Simulation summary

Formula; Symmetry; observed; Method; Result
Li3Cl2F; I4/mmm, No. 139; -; GGA-PBEsol; calculated direct band gap 6.206 eV
Zr3Cu2Zn; Fd-3m, No. 227; -; GGA-PBEsol; "a-axis length 11.73 Å; density 7.666 g/cc; mean nearest-neighbour distance 2.678 Å; shortest center-to-vertex distance in the Zr coordination polyhedron 2.836 Å; longest center-to-vertex distance in the Zr coordination polyhedron 3.272 Å"
HfRuSi; P-62m; a = 6.643, c = 3.646 Å; r²SCAN; "density 10.98 g/cc; mean nearest-neighbour distance 2.559 Å; a-axis length 6.628 Å; c-axis length 3.668 Å; mean Ru-site bond distance (CN = 12) 2.793 Å"
Co3Ag; P-6m2, No. 187; -; GGA-PBEsol; "D(E) averaged from about 0.2 eV below to about 0.2 eV above E_F 0.961 states/eV per atom; ⟨v_F⟩ 2.891 10⁵ m/s; near-E_F spin polarization -65.64 %; largest on-site spin moment 1.615 μ_B; direction-averaged Drude plasma frequency 5.644 eV; ħω_p,ab 5.947 eV"